DFT results

Within HSE03, rutile MnF2 in P42/mnm (+1.2% biaxial strain in the (001) plane) (remark: not the ground state) is found to have a maximum site-projected spin moment of 4.652 μ_B. Experimentally, unstrained MnF2 (rutile, P42/mnm) has an ordered moment of 5 μB (for Mn). Within PBE+U, La3VO7 in Cmcm is found to have a maximum site-projected spin moment of 0.000 μ_B. Within LDA, Mn4SeTe3 in P4mm, No. 99 (-1% (001) biaxial strain) is found to have a maximum site-projected spin moment of 3.331 μ_B. Within PBE, In2MnSnTe4 in I-42m, No. 121 (+0.8% (001) biaxial strain) is found to have a maximum site-projected spin moment of 3.950 μ_B. Within r2SCAN, Co-åkermanite (Ca2CoSi2O7) is found to have a maximum site-projected spin moment of 2.650 μ_B. Experimentally, Ca2CoSi2O7 (P-421m) has an ordered moment of 3.1 μB (melilite (averaged tetragonal structure), single crystal, for Co, 2 K, single-crystal neutron diffraction). LiAsCr4O8 in I-4m2, No. 119 (-1% (001) biaxial strain) was studied in PBEsol, where its maximum site-projected spin moment equals 2.243 μ_B, its elastic strain energy equals 1.160 meV/atom and its ⟨σ_∥⟩ (tension positive) equals -1.843 GPa. Within HSE06, a nanosheet of MnFeP2O6 is found to have a maximum site-projected spin moment of 4.538 μ_B. Within PBE+U, Au2NiF5 in Cmcm, No. 63 is found to have a maximum site-projected spin moment of 1.830 μ_B. Within r2SCAN+rVV10, FeGa2Te4 in P-42m (at 1.5 GPa) is found to have a maximum site-projected spin moment of 3.285 μ_B. K2MnNiF8 in P21/c, No. 14 was studied in PBE+U, where its maximum site-projected spin moment equals 3.080 μ_B. Within PBE, Ca2Ni3Ge2 in Pmma, No. 51 is found to have a maximum site-projected spin moment of 0.000 μ_B. Within PBE, Mn4Cd9In in Cmcm, No. 63 is found to have a maximum site-projected spin moment of 3.550 μ_B.